Simulation summary

| compound | symmetry | system | functional | remark | result | experimental value |
|---|---|---|---|---|---|---|
| Mg2Y2Rh4SnSi3 | P1 | - | r2SCAN+SOC | - | DOS within ~0.4 eV of EF 0.422 states/eV per atom | - |
| aluminium arsenide (AlAs) | - | - | PBEsol | without LO-TO splitting | top zone-centre optical mode 353 cm⁻¹ | highest zone-centre phonon 363 cm⁻¹ (zinc blende, Raman) |
| Sr2NiO2ClI | I4mm | - | LDA | doubtful: it includes the strain energy of another functional's geometry | heat of formation -2.41 eV atom⁻¹ | - |
| RbCrS2O8 | P-3 | lattice parameters set to KCrS2O8 values | HSE06 | - | net magnetic moment μ 0.25 μ_B/atom | unstrained RbCrS2O8 (P-3): saturation moment per atom 0.25 μB (powder, 1.8 K, magnetisation against field) |
| MgGeAl2In2Se8 | Cm | - | MACE-MPA-0 (machine-learned potential) | - | shear modulus (VRH average) 16.72 GPa; Young's modulus E in the Hill approximation 45.46 GPa; Poisson's ratio (Hill) 0.360; longitudinal acoustic velocity (polycrystalline average) 3.995 km s⁻¹; transverse acoustic velocity vT in polycrystalline form 1.869 km s⁻¹; Debye temperature derived from elastic moduli 214.0 K | - |
| C6H10Cl4N4Pt | P-1 | P = 1.5 GPa | optB88-vdW | - | average electron effective mass 2.37 m0 | - |
| C2H6N4Se2 | P21/c | +1.5% (001) biaxial strain, out-of-plane dimension fixed | r2SCAN+D3(BJ) | - | average electron effective mass 3.36 m0 | - |
| LiAuSe | Cmcm | - | BEEF-vdW | doubtful: it relaxed to a cell whose proportions differ from the given one's by over 8% | transverse acoustic velocity vT in polycrystalline form 0.986 km s⁻¹; Debye temperature derived from elastic moduli 112.1 K | - |